Q: What does MACE-MPA-0 (machine-learned potential) give for Ir4CuAl3 (#123)?
A: The incompressibility is 255 GPa.

Q: What does PBEsol give for In2TeS5 (#1)?
A: The incompressibility is 19 GPa.

Task: estimate the PBEsol result for Cu3NbSe2Te2 (Cmm2).
Answer: incompressibility 39 GPa

Q: What does HSE06 give for NbMo (#227)?
A: The incompressibility is 237 GPa.

Experimentally, YZn (Pm-3m) has a bulk modulus of 64.2 GPa (single crystal, from single-crystal elastic constants).
Q: What does PBEsol give for B2 YZn?
A: The incompressibility is 66 GPa.

Q: What does PBEsol+SOC give for OsPdBi (#216)?
A: The incompressibility is 149 GPa.

Q: What does SevenNet-0 (machine-learned potential) give for RbHI2 (#140)?
A: The incompressibility is 6 GPa.

Task: estimate the PET-OMat-S+D3(BJ) (machine-learned potential) result for Li2MgGeSe2S2 (#5).
Answer: incompressibility 40 GPa

Task: estimate the PBEsol result for Sr2CaSe3 (#164).
Answer: incompressibility 47 GPa

Q: What does SevenNet-l3i5 (machine-learned potential) give for AlScGe2O7 (#5)?
A: The incompressibility is 147 GPa.

Q: What does PBEsol give for ZrW3B4 (#25)?
A: The incompressibility is 296 GPa.

Q: What does PBEsol give for ZrNbBi (#139)?
A: The incompressibility is 118 GPa.

Task: estimate the PET-MAD-S 1.6 (machine-learned potential) result for Ba3SSe2 (#164).
Answer: incompressibility 41 GPa

Q: What does PBEsol give for Ba4Zn (#139)?
A: The incompressibility is 12 GPa.

Task: estimate the HSE06 result for In3GaN3Sb (#25).
Answer: incompressibility 96 GPa

Task: estimate the vdW-DF-cx result for MgZn3Se2Te2 (#156).
Answer: incompressibility 47 GPa

Task: estimate the PBEsol result for MgAg2ZrSe4 (I-42m).
Answer: incompressibility 53 GPa

Task: estimate the PBEsol result for Sr2YLaIr (#123).
Answer: incompressibility 38 GPa

Q: What does PBEsol give for K2AuBrCl3 (Amm2)?
A: The incompressibility is 13 GPa.

Task: estimate the PBEsol result for Ba2TiPbO6 (#38).
Answer: incompressibility 112 GPa

Q: What does rVV10 give for HfW4S10 (#12)?
A: The incompressibility is 49 GPa.

Q: What does SevenNet-l3i5 (machine-learned potential) give for NaGaSn (#194) (remark: doubtful: it relaxed to a cell whose proportions differ from the given one's by over 8%)?
A: The incompressibility is 22 GPa.

Q: What does PET-OMat-S (machine-learned potential) give for TaTiMo4 (#164)?
A: The incompressibility is 214 GPa.

Task: estimate the MACE-MPA-0 (machine-learned potential) result for Ga7P2Bi4Sb (#160).
Answer: incompressibility 49 GPa